We ran rev-vdW-DF2 on Heusler Co2FeSi and found that its magnetic moment is 1.3 μB per atom. As measured, it has a saturation moment per atom of 1.488 μB (full Heusler L21).

We ran BEEF-vdW on cochromite (cobalt chromite) and found that its magnetic moment is 0.4 μB per atom. Experimentally, it has a saturation moment per atom of 0.0257 μB (spinel, 0 K).

When orthorhombic molybdenum diiodide (MoI2) [Cmce] is calculated with r2SCAN+rVV10, the magnetic moment is 0.0 μB per atom.

We ran HSE06+D3 on CaCu5-type LaNi5 [P6/mmm] and found that its magnetic moment is 0.3 μB per atom.

When orthorhombic Cr3B4 [Immm] is calculated with BEEF-vdW, the magnetic moment is 0.0 μB per atom.

We ran LAK on tetragonal manganese(II,III) oxide (Mn3O4) [I41/amd] (remark: in its own antiferromagnetic order) and found that its magnetic moment is 0.0 μB per atom. When it is measured, the saturation moment per atom is 0.264 μB (body-centred tetragonal, 0 K).

When Ta [Im-3m] is calculated with vdW-DF3-opt2, the magnetic moment is 0.0 μB per atom.

When B2 HfRu [Pm-3m] is calculated with SCAN, the magnetic moment is 0.0 μB per atom.

We ran DFT (PBEsol) on α-uranium disilicide (remark: in its own antiferromagnetic order) and found that its magnetic moment is 0.0 μB per atom.

When cubic cerium dialuminide (CeAl2) [Fd-3m] is calculated with hybrid DFT (HSE06), the magnetic moment is 0.4 μB per atom.

When Co3Sn2S2 [R-3m] is calculated with PBE0, the magnetic moment is 0.4 μB per atom. Experimentally, it has a saturation moment per atom of 0.1286 μB (single crystal, 2 K, SQUID magnetometry).

We ran vdW-DF2 on orthorhombic Sr2Co2O5 [Ima2] and found that its magnetic moment is 0.1 μB per atom.

We ran rVV10 on orthorhombic cesium tetrachlorocuprate (Cs2CuCl4) [Pnma] (remark: in its own antiferromagnetic order) and found that its magnetic moment is 0.0 μB per atom. In the lab, Cs2CuCl4 (tetragonal layered, I4/mmm) shows a saturation moment per atom of 0.1557 μB (in the basal plane, 2 K, SQUID magnetization).

We ran B3LYP on orthorhombic europium manganite (EuMnO3) [Pnma] and found that its magnetic moment is 0.4 μB per atom.

When corundum-type chromia is calculated with r2SCAN0 (remark: in its own antiferromagnetic order), the magnetic moment is 0.0 μB per atom.

When C15 NbCr2 is calculated with revPBE+D3, the magnetic moment is 0.0 μB per atom.